First-principles data

| formula | space group | case | theory | remark | result | experimental value |
|---|---|---|---|---|---|---|
| ordered Na0.5Li0.5TiHF6 | No. 1 | - | r²SCAN | - | heat of formation -3.09 eV per atom | - |
| BeZn2O3 | No. 9 | - | r²SCAN | - | cell volume per atom 9.8 A^3/atom | - |
| ordered In0.5GaAl0.5O3 | No. 11 | - | r²SCAN | - | net magnetic moment μ 0.00 μ_B/atom | - |
| Co2Cr3SiC | No. 227 | double counting: fixed, bands: r2scan, kelvin: 600 | r²SCAN+DMFT at 600 K with a fixed double counting, paramagnetic | - | paramagnetic DMFT band gap 0.0 eV; largest long-lived local moment along one axis in paramagnetic DMFT 0.46 μB; largest instantaneous local magnetic moment along one axis from DMFT 1.99 μB | - |
| AlMn4NbTi2 | No. 123 | - | r²SCAN | - | net magnetic moment μ 0.63 μ_B/atom | - |
| CaTiVCoCu | Cmcm | - | r²SCAN | the magnetic order is undecided | net magnetic moment μ 0.34 μ_B/atom | - |
| Ta2Zr5La3 | No. 11 | - | r²SCAN | the magnetic order is undecided | net magnetic moment μ 0.01 μ_B/atom | - |
| niobium oxyphosphate | No. 119 | - | DD-RSH-CAM with spin-orbit coupling | - | calculated Eg^dir − Eg (DD-RSH-CAM) 0.46 eV | - |
| V3Te2 | I4/mmm | - | r²SCAN+rVV10 | - | exfoliation energy normalised by in-plane area 28.0 meV/Å^2 | - |
| alumina | No. 14 | - | r²SCAN | - | heat of formation -3.25 eV per atom | Al2O3 (rhombohedral, R-3c): formation enthalpy = -1675.7 kJ/mol (298 K) |
| antimony trisulfide | No. 36 | - | r²SCAN+rVV10 | - | cell volume per atom 25.4 A^3/atom | Sb2S3 (Pnma): volume = 24.30 Å³/atom (diffraction) |
| La5GdO8 | P3m1 | - | r²SCAN | - | cell volume per atom 17.9 A^3/atom | - |